SiGe (R-3m) (uniaxial [11-20] strain of +2%) was studied in GFN1-xTB (tight binding) (remark: without LO-TO splitting), where its top optical phonon equals 427 cm⁻¹. Measurements on Si0.5Ge0.5 (diamond-type random alloy, Fd-3m) find a highest zone-centre phonon of 490 cm⁻¹ (film, 300 K, Raman scattering). Within DFT (LDA), LaLiOS (P4/nmm) is found to have a calculated band gap of 3.0 eV. Within PET-OMat-S (machine-learned potential), TaSi4Ge5 (Cm) is found to have a lowest optical phonon at the zone centre (negative if imaginary) of 22.31 cm⁻¹. Within DFT-PBE, NaBaIn2GaP4 (P-42m) (uniaxial [001] strain of -1.5%) (remark: doubtful) is found to have a density of states within about 0.2 eV of the Fermi level of 0.050 states/eV per atom. diamond cubic elemental silicon was studied in DFT-PBE, where its static permittivity equals 13. As measured, it has a static permittivity of 11.9 (diamond structure, 298 K). Ag3Cu3Sn2 (Pm) was studied in RPBE, where its density of states within about 0.2 eV of the Fermi level equals 0.295 states/eV per atom. Within PBE+D3(BJ), cubic perovskite lanthanum aluminum oxide ((001) in-plane biaxial strain of +0.5%) is found to have a calculated band gap of 3.4 eV. In experiments on unstrained LaAlO3 (perovskite), the band gap is 5.6 eV (d-state bandgap). Within PET-OMAD-S (machine-learned potential), Cu7In3 (C2) (+2% axial strain along [010] at fixed cross-section) is found to have an energy relative to the unstrained cell of 2.421 meV/atom and a uniaxial stress, positive in tension of 2.695 GPa. Within DFT-r2SCAN, zinc blende gallium monoarsenide ((110) in-plane biaxial strain of +2.4%) is found to have a calculated smallest direct gap of 0.475 eV. In the lab, unstrained GaAs (sphalerite, F-43m) shows a band gap of 1.42 eV (298 K). Within DFT-PBE, Co2TlSe2 (I4/mmm) is found to have a net moment of 0.4 μB per atom. Within DFT (LDA), HfGa4 (Im-3m) is found to have a density of states within about 0.4 eV of the Fermi level of 0.997 states/eV per atom. AlZrTaC3 (C2/m) was studied in DFT (LDA) (remark: doubtful: it includes the strain energy of another functional's geometry), where its energy relative to the Imm2 order equals 12.47 meV/atom. Within DFT-PBE, Ba2MgF6 (P-3m1) is found to have an energy of formation of -3.6 eV per atom. KLaTe2 (R-3m) (uniaxial [1-100] strain of +3%) was studied in LAK, where its calculated smallest direct gap equals 2.546 eV. HfZrO4 (P-4m2) (+1.6% uniaxial strain along [001], other dimensions held) was studied in SevenNet-l3i5 (machine-learned potential), where its energy relative to the unstrained cell equals 2.111 meV/atom and its uniaxial stress, positive in tension equals 3.569 GPa. PbTaO3Se (Amm2) was studied in DFT-PBEsol, where its energy of formation equals -1.6 eV per atom. MgZn2Te3 (Imm2) was studied in mBJ, where its mean electron mass equals 0.19 electron masses. AlGa5N6 (P3m1) was studied in DFT-r2SCAN, where its energy of formation equals -0.8 eV per atom. Y2CoGa8 (P4/mmm) ((110) in-plane biaxial strain of +1.6%) was studied in DFT (LDA), where its density of states within about 0.4 eV of the Fermi level equals 0.340 states/eV per atom, its energy relative to the unstrained cell equals 5.113 meV/atom and its mean in-plane stress, positive in tension equals 3.026 GPa. Within DFT-PBE, InAl3 (P63/mmc) is found to have a volume of 19 Å³ per atom. CoNi2Fe2 (R3m) was studied in vdW-DF, where its density of states within about 0.2 eV of the Fermi level equals 1.101 states/eV per atom, its spin polarisation near the Fermi level equals -63.59 % and its largest spin moment on one atom equals 2.425 μB. Within DFT-r2SCAN, SrAl4 (I4/mmm) (uniaxial [001] strain of -3%) is found to have a density of states within about 0.2 eV of the Fermi level of 0.243 states/eV per atom. rhombohedral caesium germanium chloride was studied in DFT-PBE (remark: doubtful), where its mean electronic relative permittivity equals 3.699 and its long-wavelength refractive index (mean over directions) equals 1.923. Within DFT-r2SCAN, Li6CuGa (P-6m2) is found to have a density of states within about 0.2 eV of the Fermi level of 0.351 states/eV per atom.